Calculated properties

## MgCN2 (R-3m)
PBE results
calculated band gap: 3.60 eV

## C (Fd-3m), under an applied pressure of 12 GPa
PBE+D3(BJ) results
calculated band gap: 4.58 eV
lab value: C (diamond II, Fd-3m) at ambient pressure: band gap 5.47 eV

## alpha-Al, (001)-plane biaxial strain: -1.5%
PBE+D4 results
calculated band gap: 0.00 eV
lab value: unstrained Al (Fm-3m): band gap 0 eV (a metal, no gap)

## LiTlSe2 (I-42d)
LDA results
calculated band gap: 0.85 eV

## ordered Hf0.5Zr0.5C (P4/mmm), using the HfTaC2 cell parameters
revPBE results
calculated band gap: 0.00 eV

## zinc-blende ZnS, under an applied pressure of 7.5 GPa
HSE06@PBE results
calculated band gap: 3.81 eV
lab value: ZnS (sphalerite, F-43m) at ambient pressure: band gap 3.6 eV

## Hf2ZrTiN4 (I-4m2)
r2SCAN results
calculated band gap: 0.00 eV

## zircon-type LuPO4 (I41/amd)
r2SCAN results
calculated band gap: 6.81 eV
lab value: optical gap 8.6 eV (host exciton creation energy)

## zinc-blende BeS (F-43m), +3% uniaxial strain along [111]
r2SCAN0 results
calculated band gap: 4.96 eV
lab value: unstrained BeS (F-43m): band gap 5.5 eV

## marcasite-type FeSe2 (Pnnm), (100)-plane biaxial strain: -2.4%
PBEsol results
calculated band gap: 0.16 eV
lab value: unstrained FeSe2 (Pnnm): band gap 0.9 eV

## ZnSiN2 (P3m1), (10-10)-plane biaxial strain: +2%
GW (G₀W₀@PBE) results
calculated band gap: 1.80 eV

## zinc-blende GaSb
PBEsol results
remark: doubtful: the gap is so narrow that the bands may be crossed or inverted
calculated band gap: 0.02 eV
lab value: band gap 0.73 eV (zinc blende, 300 K, direct)